Computed values

DFT (r2SCAN) predicts that CoNi₂Se₃ (P6₃/mcm, #193) has a volume of 16.0 Å³/atom.

r²SCAN+rVV10 gives ZnCuYP₂ (P3m1, #156) a volume of 17.5 Å³/atom.

r²SCAN+rVV10 gives AlLiC (P4/nmm, #129) a volume of 10.8 Å³/atom.

DFT-PBE predicts that TlSm (Cmcm, #63) has a volume of 29.3 Å³/atom. In experiments on TlSm (Pm-3m), the volume is 28.09 Å³/atom (diffraction).

r²SCAN+rVV10 predicts that TlSbS2 (P-1) (no spin) has a volume of 26.8 Å³/atom.

r²SCAN+U predicts that CuCoF6 (P-31c) has a volume of 11.0 Å³/atom.

r²SCAN+rVV10 predicts that NbSiBr₈ (P1̄, #2) (no spin) has a volume of 34.1 Å³/atom.

DFT (r2SCAN) gives TiLi₂O₃ (C2/m, #12) a volume of 8.8 Å³/atom. As measured, TiLi2O3 (C2/c) has a volume of 8.86 Å³/atom (diffraction).

hybrid DFT (HSE06) predicts that GaLuS₂ (P6₃/mmc, #194) has a volume of 23.2 Å³/atom.

DFT (r2SCAN) gives TiW5Tc2 (Pn-3m) a volume of 15.4 Å³/atom.

DFT-PBE predicts that Bi₃TiZr₄ (Cmcm, #63) has a volume of 23.4 Å³/atom.

DFT (r2SCAN) predicts that rhombohedral BiBaO₃ (R3̄, #148) has a volume of 16.6 Å³/atom. Experiment gives it a volume of 16.52 Å³/atom (diffraction).

DFT (r2SCAN) gives BeVSi (P6₃/mmc, #194) a volume of 11.3 Å³/atom.

r²SCAN+U gives MnNaSi₂O₆ pyroxene a volume of 10.6 Å³/atom. As measured, it has a volume of 10.60 Å³/atom (diffraction).

DFT (r2SCAN) gives TaRbS₃ (Pna2₁, #33) a volume of 29.4 Å³/atom.

DFT-PBEsol predicts that Ni₄YB (P6/mmm, #191) has a volume of 12.0 Å³/atom.

optB86b-vdW predicts that H5O2I (C2/m) has a volume of 13.1 Å³/atom.

DFT (r2SCAN) predicts that VReB (Cmcm) has a volume of 10.9 Å³/atom.

DFT (r2SCAN) gives CuRb₇F₉ (P4/mmm, #123) a volume of 20.2 Å³/atom.

DFT (r2SCAN) predicts that SnNiNb (F4̄3m, #216) has a volume of 17.8 Å³/atom.

r²SCAN+U predicts that Cs4Mn2F11 (I4mm) has a volume of 20.9 Å³/atom.

DFT (r2SCAN) predicts that GaEuO₂Cl (C2/m, #12) has a volume of 17.4 Å³/atom.

DFT (r2SCAN) predicts that Cs₂O₇Cl (Imm2, #44) has a volume of 19.3 Å³/atom.

r²SCAN+rVV10 predicts that CsHBr₂ (I4/mcm, #140) has a volume of 33.4 Å³/atom.

rev-vdW-DF2 gives ZrYN (P2₁/m, #11) (no spin) a volume of 18.2 Å³/atom.

r²SCAN+U predicts that CoLuI₄F (P4̄2c, #112) has a volume of 39.3 Å³/atom.

DFT-PBE gives VO (Pmmn, #59) a volume of 9.5 Å³/atom. Experiment gives VO (Fm-3m) a volume of 8.74 Å³/atom (diffraction).

DFT (r2SCAN) gives Al₂CaSi₂ (P3̄m1, #164) (no spin) a volume of 21.1 Å³/atom. Measurements on Al2CaSi2 (P-3m1) find a volume of 21.11 Å³/atom (diffraction).

r²SCAN+rVV10 gives Ba₂TeCl₃ (P1, #1) a volume of 31.8 Å³/atom.

r²SCAN+U+rVV10 predicts that NiHPO4·4H2O (P1) has a volume of 7.1 Å³/atom.

DFT (r2SCAN) predicts that Li₆BBiN₂ (P1, #1) has a volume of 13.7 Å³/atom.

r²SCAN+U gives V₄NaO₁₀ (P2₁/m, #11) a volume of 12.8 Å³/atom.